Eu<sub>4</sub>Au<sub>7</sub>Sn<sub>9</sub> [P-4m2] by PBE+U -> maximum site-projected spin moment 6.750 μB
InGaS2 [P-6m2], on the lattice of InGaSe2 by GW (G₀W₀@PBE) -> calculated minimum direct band gap 1.363 eV
Ba<sub>3</sub>ZrTi<sub>2</sub>O<sub>9</sub> [P4/mmm] by revPBE -> conduction-band effective mass 0.67 m_e
KBiZr2O6 [Pmm2], +3.6% uniaxial strain along [010] by DFT-PBE (remark: doubtful) -> orientationally averaged effective hole mass (harmonic average) 1.944 m_e
rock salt barium selenide, +2.4% equibiaxial strain in (001) by DFT-HSE06 -> calculated band gap 2.94 eV; vs lab value: unstrained BaSe (Fm-3m): band gap = 3.6 eV
Ge<sub>2</sub>SbInTe<sub>5</sub> [P3m1], P3m1 configuration, 10% heteroatomic pairs by DFT (LDA) -> electronic DOS in a window of about ±0.4 eV centered on the Fermi energy 0.341 states/eV per atom
Lu<sub>12</sub>Cr<sub>2</sub>Sn<sub>3</sub> [I4/mmm] by DFT-PBE -> magnetic moment per atom 0.00 μB/atom
CdZnO2 [P3m1] by DFT-HSE06 -> calculated minimum direct band gap 1.455 eV
Co2SbVO6 [Cmcm] by PBE+U -> lattice parameter a 8.011 angstrom, cell length b 12.66 angstrom, c 5.426 angstrom
BaSrHfRuO<sub>6</sub> [F-43m] by MACE-MPA-0 (machine-learned potential) -> minimum optical phonon frequency ω<sub>min</sub> at the Γ point (imaginary modes negative) -38.02 cm-1
LuInGa<sub>2</sub>O<sub>6</sub> [Cm] by DFT-PBEsol -> crystallographic density D<sub>x</sub> 7.187 g/cm3, average distance from each atom to its closest neighbor 1.962 angstrom, lattice parameter a 12.47 angstrom, cell length b 3.185 angstrom, c 6.369 angstrom, cell angle beta (conventional cell) 106.3 degrees
LiCuCl<sub>2</sub> [Pmn2<sub>1</sub>] by PET-OMAD-S (machine-learned potential) -> minimum optical phonon frequency ω<sub>min</sub> at the Γ point (imaginary modes negative) 36.31 cm-1
CoPtSi<sub>2</sub> [P2<sub>1</sub>], +0.75% equibiaxial strain in (010) by DFT-PBEsol -> distance from Si to its farthest first-shell neighbor 3.103 angstrom, ε<sub>⊥</sub> (normal to the (010) plane) -0.966 %
cesium telluride [Fm-3m] by DFT-HSE06 -> calculated band gap 2.76 eV; vs lab value: Cs2Te (Pnma): band gap = 3.3 eV
fcc silver by DFT-PBEsol (remark: doubtful) -> volume per atom 16.6 Å3/atom; vs lab value: volume = 17.06 Å³/atom (diffraction)
ordered Sn<sub>0.5</sub>Ge<sub>0.5</sub>Si<sub>2</sub>N<sub>4</sub> [Pm], ε_[001] = -1.5%, uniaxial by GFN1-xTB (tight binding) -> strain-induced change in total energy 1.502 meV per atom, uniaxial tensile stress (negative in compression) -2.719 GPa